Q: What does vdW-DF-cx give for WTi3Si2Ge2 (Pm)?
A: The density of states within about 0.2 eV of the Fermi energy is 0.546 states/eV per atom.

In the lab, Mn5O8 (C2/m) shows a = 10.372, b = 5.733, c = 4.86 Å (298 K, neutron powder diffraction, on the paper's own axes) and a density of 4.85 g/cm³ (monoclinic, 293 K).
Task: estimate the PBEsol result for Mn5O8 (C2/m, monoclinic) (remark: doubtful: this method may have relaxed the cell to another structure than the given one).
Answer: a 9.566 Å, length of lattice vector b 5.658 Å, c-axis length 4.857 Å, D_calc 5.152 g/cm^3, mean nearest-neighbor separation 1.886 Å and interaxial angle β in the conventional cell 99.14 deg

Measurements on Fe3Pt (ordered fcc, Pm-3m) at ambient pressure find an ordered moment of 2.7 μB (for Fe).
Task: estimate the PBEsol result for L12 Fe3Pt (Pm-3m) (at 12 GPa).
Answer: density of states within about 0.2 eV of the Fermi energy 1.103 states/eV per atom, spin polarization around the Fermi energy -30.74 % and max. atomic spin moment ms 2.582 μ_B

Task: estimate the HSE06@PBE result for GeSiO4 (I41md) (+1% uniaxial strain along [110], other dimensions held).
Answer: theoretical band gap Eg 4.88 eV

Q: What does PBEsol give for an ultrathin sheet of stannous selenide (biaxial in-plane strain ε = +2%) (remark: doubtful: the k-points may have missed a band edge, or a crossing of bands)?
A: The theoretical Eg (direct) is 0.903 eV.

Q: What does RPBE give for ScYAlInO6 (R3, rhombohedral)?
A: The theoretical band gap Eg is 3.89 eV.

Task: estimate the PBE result for Cu6SnGe (Pmm2, orthorhombic) (+1% uniaxial strain parallel to [001]).
Answer: cell volume per atom 13.9 A^3/atom

Task: estimate the r2SCAN+D3(BJ)-ATM result for tungsten(IV) sulfide (P63/mmc, hexagonal) (-2.4% biaxial strain parallel to (0001)).
Answer: lowest zone-centre optic mode frequency (negative when imaginary) 24.42 cm^-1

Task: estimate the optB86b-vdW result for an ultrathin sheet of V3SnS8.
Answer: total magnetic moment per atom 0.23 μB per atom

Q: What does AM05 give for InGaAl2Sb4 (P-4m2)?
A: The CBM effective mass is 0.04 m₀.

Experiment gives Cs2PtC2 (P-3m1) a volume of 28.71 Å³/atom (diffraction).
Q: What does PBEsol give for Cs2PtC2 (P-3m1, trigonal)?
A: The cell volume per atom is 28.2 A^3/atom.

Q: What does rev-vdW-DF2 give for FeNbTe4 (Pm) (-3% biaxial strain in the (001) plane)?
A: The theoretical band gap Eg is 0.00 eV.

Q: What does LDA give for Hg2GeSe4 (I-4, tetragonal) (at the lattice parameters of Hg2SnSe4)?
A: The mean nearest-neighbor separation is 2.470 Å and the avg. NN distance at the Ge site (4 neighbors) is 2.390 Å.

Q: What does LDA give for an ultrathin sheet of BiVTe3?
A: The density of states within about 0.2 eV of the Fermi energy is 0.598 states/eV per atom, the spin polarization around the Fermi energy is 99.98 % and the max. atomic spin moment ms is 1.975 μ_B.

Task: estimate the GFN1-xTB (tight binding) result for Ge5SiC2 (R3m, rhombohedral) (+2% biaxial strain parallel to (0001)).
Answer: theoretical band gap Eg 0.00 eV

Q: What does PBE0 give for MgCdTe2 (I-42d, tetragonal) (+2% uniaxial strain parallel to [001])?
A: The theoretical band gap Eg is 2.99 eV.

Task: estimate the PET-OMat-S (machine-learned potential) result for MgCdNF (P3m1) (-1.5% biaxial strain in the (0001) plane) (remark: without LO-TO splitting).
Answer: highest-frequency Γ mode without LO–TO splitting 565 cm^-1

When BaSnO3 (Pm-3m) is measured, the volume is 13.87 Å³/atom (diffraction).
Task: estimate the PET-OMAD-S (machine-learned potential) result for perovskite barium metastannate.
Answer: cell volume per atom 14.0 A^3/atom

Q: What does PET-OMAD-S (machine-learned potential) give for HgCdS2 (P63mc, hexagonal)?
A: The elastic stiffness constant C44 is 12.62 GPa, the Poisson's ratio (Voigt–Reuss–Hill average) is 0.382, the longitudinal sound speed in the polycrystalline material is 3.574 km s⁻¹, the polycrystalline transverse sound velocity is 1.563 km s⁻¹ and the Debye temperature derived from elastic moduli is 179.6 K.

Task: estimate the r2SCAN+SOC result for WMo (Cmmm, orthorhombic) (remark: doubtful: it includes the strain energy of another functional's geometry).
Answer: E_form 0.01 eV/atom

Q: What does PBEsol give for LaZnFeO4 (R3m, rhombohedral) (at the lattice parameters of LuZnFeO4)?
A: The total magnetic moment per atom is 0.41 μB per atom.

Q: What does rev-vdW-DF2 give for GaBS2 (P-6m2, hexagonal) (+2.4% biaxial strain parallel to (0001))?
A: The theoretical band gap Eg is 1.37 eV.

Q: What does LDA give for InB2N3 (C2/m, monoclinic) (remark: doubtful: it includes the strain energy of another functional's geometry)?
A: The E_form is -0.59 eV/atom.

Task: estimate the SevenNet-l3i5 (machine-learned potential) result for Fe2Co7Ni (P3m1) (+4.5% biaxial strain in the (0001) plane, other dimensions held).
Answer: elastic strain energy 46.81 meV/atom and mean biaxial stress (tension positive) 11.06 GPa